Calculated properties

According to DFT-PBEsol, NaCl has a hole conductivity effective mass (directional harmonic mean) of 1.241 m_0.
At the DFT-PBEsol level, InSc3YN5 (I4mm, No. 107) shows a formation energy of -1.51 eV per atom.
At the SevenNet-l3i5 (machine-learned potential) level, AlZnMn2 (P4/mmm, No. 123) (remark: doubtful: it relaxed to a cell whose proportions differ from the given one's by over 8%) shows a formation energy of -0.17 eV per atom.
According to DFT-PBEsol, Sn2Cu3Co3 (Amm2, No. 38) has a net magnetic moment μ of 0.22 μB per atom.
At the DFT-PBE level, NbTaAsP (Imm2, No. 44) (-2.4% biaxial strain parallel to (010)) shows a calculated VBM–CBM gap of 0.00 eV.
According to PET-MAD-S 1.6 (machine-learned potential), SnS (F-43m, No. 216) (remark: doubtful: it includes the strain energy of another functional's geometry) has a formation energy of -0.12 eV per atom. Experiment gives SnS (Pnma) a formation enthalpy of -100 kJ/mol (298 K).
At the DFT-r2SCAN level, a two-dimensional structure of GeS (remark: doubtful: it relaxed to a cell whose proportions differ from the given one's by over 8%) shows a valence band maximum below the vacuum level of 5.35 eV.
At the DFT-PBEsol level, SnNbPb2O6 (Pmm2, No. 25) shows an average DOS within approximately ±0.2 eV of the Fermi level of 0.131 states/eV per atom.
According to DFT-r2SCAN, BiAl2Se4 (P4/nnc, No. 126) (at the lattice parameters of Ga2BiSe4) has a conduction-band effective mass of 0.57 m_0.
At the PBE+U level, Au2VO3 (C2/c) shows a largest local spin magnetic moment μ_spin of 0.530 μB.
At the HSE06@PBE level, Sn2Li2O5 (Ccc2, No. 37) shows a calculated minimum direct band gap of 3.585 eV.
According to PBE+D3(BJ), ordered InSe0.5S0.5 (P3m1, No. 156) (ordering with P3m1 symmetry, 33% of pairs unlike) has an average volume per atom of 27.9 Å^3/atom.
According to MACE-MPA-0 (machine-learned potential), ilmenite TiMgO3 (remark: without LO-TO splitting) has an ω_max(Γ) of 698 1/cm. When it is measured, the highest zone-centre phonon is 714 cm⁻¹ (powder, 293 K, Raman spectroscopy).
At the CHGNet 0.3.0 (machine-learned potential) level, In4NAs3 (Pmm2, No. 25) (-2% biaxial strain parallel to (010)) shows a total energy per atom referenced to zero strain of 2.476 meV per atom and a direction-averaged in-plane stress σip (positive for tension) of -0.741 GPa.
At the DFT-r2SCAN level, LaTaO4 (Cmc21) (+4.5% shear strain between [100] and [010]) shows a total energy per atom referenced to zero strain of 5.000 meV per atom and a shear component of the stress tensor of 2.607 GPa.
According to PBE+D3(BJ), Mo3WSe4Te4 (P3m1, No. 156) has a calculated minimum direct band gap of 0.901 eV.
At the PBEsol+SOC level, WSiC2 (P3m1, No. 156) (under biaxial strain of +2.25% in the (0001) plane, other dimensions fixed) shows an average DOS within approximately ±0.2 eV of the Fermi level of 0.259 states/eV per atom and an avg. Fermi velocity vF of 4.503 10⁵ m/s.
At the PBE+D3(BJ) level, PbSiN2 (P3m1, No. 156) (remark: doubtful: the cell is unstable against strain in DFT) shows a C11 of 262.5 GPa, a C12 of 82.77 GPa, a C13 of 6.32 GPa, a C33 of 70.56 GPa and a C44 of -9.53 GPa.
At the DFT-r2SCAN level, CuInOTe (Pmm2, No. 25) (2 GPa) shows an average DOS within approximately ±0.2 eV of the Fermi level of 0.274 states/eV per atom and an avg. Fermi velocity vF of 4.079 10⁵ m/s.
At the DFT-PBE level, SnSiO4 (F222) (-1% biaxial strain in the (001) plane) shows an average volume per atom of 17.7 Å^3/atom.
According to DFT-PBEsol, GeSi5N8 (Pm) (+1% biaxial strain in the (001) plane) has a calculated minimum direct band gap of 4.040 eV.
At the PBE0 level, hexagonal La2O3 (P-3m1) (+2% uniaxial strain along [1-100]) shows a calculated VBM–CBM gap of 6.00 eV. As measured, unstrained La2O3 (P-3m1) has a band gap of 5.5 eV.
According to PET-OMAD-S (machine-learned potential), Li2AgBi (P4/mmm) (P4/mmm order with 33% unlike pairs) has an energy difference ΔE with respect to the Fm-3m ordered configuration of 72.87 meV per atom.
At the PBEsol+SOC level, Ag3In4 (I4/mmm) (+1.5% uniaxial strain along [001]) shows an average DOS within approximately ±0.2 eV of the Fermi level of 0.365 states/eV per atom.